DFT results

Li2ZnSiTe4 [I-42m] / AMSET without the carriers' screening of phonons (r²SCAN's bands fitted to HSE06's, with spin-orbit coupling) / AMSET electron drift mobility at T = 900 K 31 cm²/Vs / Seebeck coefficient calculated with AMSET at 900 K and an electron concentration of 10¹⁹ cm⁻³ -354 μV K⁻¹ / second-best-axis μ_n at 900 K computed with AMSET 34 cm²/Vs / intrinsic electron–polar-phonon scattering rate at 900 K 150.8 per ps / polar optical phonon (POP) fraction of intrinsic electron scattering at 900 K 92 % / AMSET n-type conductivity at 900 K for n = 10¹⁹ cm⁻³ 41 S/cm
Li2In5 (001) surface [P4/mbm] / r²SCAN / specific surface energy 0.47 J/m²
Fe2Ni5Ga (012) surface [Fmmm] / r²SCAN / specific surface energy 2.01 J/m²
Ba2IrO3 [Immm] / r²SCAN / calculated density 8.17 g/cm3 / ΔE vs. competing phases 63 meV atom⁻¹ / E_coh per atom 5.41 eV/atom / total density of states (TDOS) at E_F 0.27 per eV per atom
Sc2HfN3 [Immm] / r²SCAN, from the optical spectrum / ħω_p (Drude) 5.73 eV
TiSnO4 [Cmm2] / GGA-PBEsol / volume per atom 11.3 Å³ per atom
CdZnSn2As4 [I-4] / Boltzmann equation in r²SCAN+rVV10 / fractional contribution of intermode tunnelling to κ_ph at T = 300 K from the phonon Boltzmann equation in r2SCAN 0.98 % / lattice thermal conductivity anisotropy ratio κ_max/κ_min at 300 K (BTE, r2SCAN) 1.00 / minimum principal component of κ_ph(300 K) from the BTE at the r²SCAN level 10.27 W/(m·K) / mean ratio of phonon line width to phonon frequency at 300 K (DFT-BTE, r2SCAN) 1.29 % / average lattice thermal conductivity at 300 K (r2SCAN+rVV10) 10.28 W/(m·K)
CaLa2CoO6 [R-3], temperature: 300 / Boltzmann equation in PET-OMat, on a structure that the potential relaxed and DFT didn't (remark: without scattering by spins) / average phonon thermal conductivity at 300 K from Boltzmann transport with an ML potential 2.10 W/(m·K) / lattice thermal conductivity (LTC) along the highest-LTC direction, MLFF-based BTE, 300 K 2.22 W/(m·K) / LTC in the most thermally resistive direction at 300 K from the phonon Boltzmann equation with MLIP force constants 1.84 W/(m·K) / MLIP-based Boltzmann-transport lattice thermal conductivity anisotropy (highest/lowest direction) at 300 K 1.21 / average isotopically pure lattice thermal conductivity at 300 K (BTE, machine-learning potential) 2.10 W/(m·K) / a-axis lattice thermal conductivity at 300 K (BTE, machine-learned potential) 2.22 W/(m·K)
Mg3SeS2 [P-3m1], temperature: 300 / r²SCAN / r2SCAN-BTE phonon thermal conductivity at 300 K, maximised over all directions 6.00 W/(m·K) / isotope-pure κ_ph at T = 300 K, averaged over directions (BTE, r2SCAN) 5.87 W/(m·K) / proportion of heat-carrying phonon scattering due to four-phonon interactions in an r2SCAN BTE calculation at 300 K 12.2 % / phonon mean free path at 50% cumulative lattice thermal conductivity at 300 K (BTE, r2SCAN) 14.0 nm / lattice contribution to the thermal conductivity along a at 300 K (Boltzmann transport, r2SCAN functional) 6.00 W/(m·K) / lattice thermal conductivity along the b axis at 300 K (BTE, r2SCAN) 6.00 W/(m·K)
aluminium tantalate [C2/m] / r²SCAN0 / volume per atom 11.6 Å³ per atom [observed: volume = 11.73 Å³/atom (diffraction)]
AgCd2AlSe4 [I-42m] / HSE / calculated energy band gap 1.81 eV
SrY4Se5 [R-3m] / r²SCAN / E_f -2.07 eV/atom
YAuO2 [P63/mmc] / r²SCAN / r2SCAN-BTE phonon thermal conductivity at 300 K, maximised over all directions 9.05 W/(m·K)
Ti2NbBi [P42/mmc] / r²SCAN / energy width of the hyperbolic regime 0.00 eV / CIELAB chroma 4 / lightness index L* 79 / colour coordinate a* 1 / colour coordinate b* 4 / plasma energy (minimum over polarisation directions) 2.94 eV
calcium fluoride [Pnma] / r²SCAN / compression modulus 85 GPa [observed: bulk modulus = 74 GPa (α-PbCl2 type, high-pressure phase, zero-pressure value from equation of state, bulk material)]
chalcopyrite copper gallium telluride / r²SCAN / static dielectric constant κ 13.5
NaSi2N3 [Cmc21], gap: HSE06 / the Bethe-Salpeter equation (on r²SCAN's bands) / E_b^BSE (lowest singlet exciton) 0.367 eV / offset above S_1 of the lowest singlet exciton that is not optically dark 0.000 meV
MgCdZn2Te4 [I-42m] / r²SCAN+rVV10 / r2SCAN-BTE phonon thermal conductivity at 300 K, maximised over all directions 6.50 W/(m·K)
MoCr5 [Cmmm] / r²SCAN, from the optical spectrum / ħω_p (Drude) 3.43 eV
In5Bi3 (310) surface [I4/mcm] / DFT-LDA / E_vac − E_F 4.30 eV
anti-ThCr2Si2-type Er2BiO2 [I4/mmm] / r²SCAN / compression modulus 81 GPa
LiTi4O8 [Cm] / r²SCAN, with independent particles / 248 nm k value of the film 1.40 / refractive index n of the film at 248 nm 2.59
Ca2CuO3 [Immm] / r²SCAN+U (remark: without scattering by spins) / a-axis lattice thermal conductivity κ_lat at 300 K (r2SCAN+U, phonon BTE) 8.74 W/(m·K) / lattice contribution to the thermal conductivity along b at 300 K (Peierls–Boltzmann equation, r2SCAN with a Hubbard U correction) 11.34 W/(m·K) / κ_L along c at 300 K (r2SCAN+U, phonon BTE) 9.04 W/(m·K) / lattice thermal conductivity along the most conductive direction at 300 K (BTE, r2SCAN+U) 11.34 W/(m·K) / κ_l,avg (300 K, isotopically pure, BTE, r²SCAN+U) 9.83 W/(m·K)
SrMg2P2 [P-3m1] / r²SCAN / modulus of rigidity 45 GPa / modulus of elasticity 107 GPa